Calculated properties

BiPdLa (No. 216) / vdW-DF-cx / atomic volume 27 A^3/atom
terbium scandate (No. 62) / BLYP / lattice parameter a 5.801 angstrom / lattice parameter b 8.084 angstrom / unit cell dimension c 5.520 angstrom [expt.: a = 5.73, b = 7.916, c = 5.464 Å (orthorhombic perovskite, Pnma setting, powder X-ray diffraction, on the paper's own axes)]
sylvanite (AuAgTe4) / PBEsol / shear modulus (isotropic average) 23.8 GPa / tensile modulus (isotropic) 59.4 GPa / orientation-averaged Poisson's ratio 0.248 / stiffness matrix element C11 68.8 GPa / stiffness matrix element C12 31.2 GPa / stiffness matrix element C13 23.6 GPa
cobalt monoboride (No. 62) / optB88-vdW / E_form -0.3 eV per atom